Mg3CTe (space group #221); DFT (PBEsol) (remark: without LO-TO splitting); highest Γ-point phonon frequency 519 cm^-1
tetragonal barium titanium oxide (space group #99), +2% (001) biaxial strain; rigid-ion Morse (force field) (remark: doubtful; without LO-TO splitting); highest Γ-point phonon frequency 645 cm^-1; vs lab value: unstrained BaTiO3 (P4mm): highest zone-centre phonon = 515 cm⁻¹ (single crystal, Raman)
PrAlO2S (space group #123); PET-OMat-S (machine-learned potential) (remark: without LO-TO splitting); highest Γ-point phonon frequency 509 cm^-1
α-MgCl2 (space group R-3m), +2.4% biaxial strain in the (0001) plane; PBE+D3(BJ) (remark: without LO-TO splitting); highest Γ-point phonon frequency 326 cm^-1
AuInF4 (space group Cmmm); PET-MAD-S 1.6+D3(BJ) (machine-learned potential) (remark: without LO-TO splitting); highest Γ-point phonon frequency 528 cm^-1
ordered In0.5Ga0.5Se (space group #123); vdW-DF-cx (remark: without LO-TO splitting); highest Γ-point phonon frequency 155 cm^-1
LiNO3 (space group R-3c), +2.25% uniaxial strain along [11-20], other dimensions held; DFT (PBEsol) (remark: without LO-TO splitting); highest Γ-point phonon frequency 1407 cm^-1; vs lab value: unstrained LiNO3 (R-3c): highest zone-centre phonon = 1385 cm⁻¹ (single crystal, polarized Raman spectroscopy)
MgZn2Se3 (space group #156); MACE-MPA-0 (machine-learned potential) (remark: without LO-TO splitting); highest Γ-point phonon frequency 305 cm^-1
spinel zinc chromite, biaxially strained by +2.4% in the (001) plane, cell otherwise fixed; MACE-MPA-0 (machine-learned potential) (remark: not the ground state; without LO-TO splitting); highest Γ-point phonon frequency 568 cm^-1; vs lab value: unstrained ZnCr2O4 (cubic normal spinel, Fd-3m): highest zone-centre phonon = 684 cm⁻¹ (powder, 300 K, Raman)
cubic gallium(III) arsenide, [111] axis strained uniaxially by -4.5%; revPBE (remark: without LO-TO splitting); highest Γ-point phonon frequency 269 cm^-1; vs lab value: unstrained GaAs (F-43m): highest zone-centre phonon = 268.2 cm⁻¹ (far-infrared ellipsometry)
WC-type hafnium monosulfide; DFT-LDA (remark: without LO-TO splitting); highest Γ-point phonon frequency 334 cm^-1
HfTaTi2O8 (space group Pmmm); PET-OMat-S (machine-learned potential) (remark: without LO-TO splitting); highest Γ-point phonon frequency 791 cm^-1
Ti2NbCN2 (space group #38); PET-OMAD-S (machine-learned potential) (remark: without LO-TO splitting); highest Γ-point phonon frequency 663 cm^-1
Hf2TiCN2 (space group #156); PET-OMAD-S (machine-learned potential) (remark: without LO-TO splitting); highest Γ-point phonon frequency 634 cm^-1
ordered Sn0.2Ge0.8 (space group #160); GFN1-xTB (tight binding) (remark: without LO-TO splitting); highest Γ-point phonon frequency 248 cm^-1
MnFePt6 (space group #123); SevenNet-l3i5 (machine-learned potential) (remark: without LO-TO splitting); highest Γ-point phonon frequency 225 cm^-1